Computed values

PdCu3 in I4/mmm, tetragonal by MACE-MPA-0 (machine-learned potential) -> average volume per atom 12.9 A^3/atom [experimental value: PdCu3 (P4/mmm): volume = 12.50 Å³/atom (diffraction)]
ordered Rb0.8K0.2H in R-3m, rhombohedral, -1% equibiaxial strain in (0001) by LDA -> strain energy per atom 0.491 meV atom⁻¹, mean in-plane normal stress in the tension-positive convention -0.334 GPa
Pt3Ni2Cd in P4/mmm, tetragonal by MS0 -> average DOS within approximately ±0.2 eV of the Fermi level 0.505 states/eV per atom, spin polarization P close to the Fermi level -39.98 %, maximum spin magnetic moment on a single atom 1.114 μ_B
Zr2Ti2Se7S in Cm by rVV10 -> ΔHf -1.23 eV/atom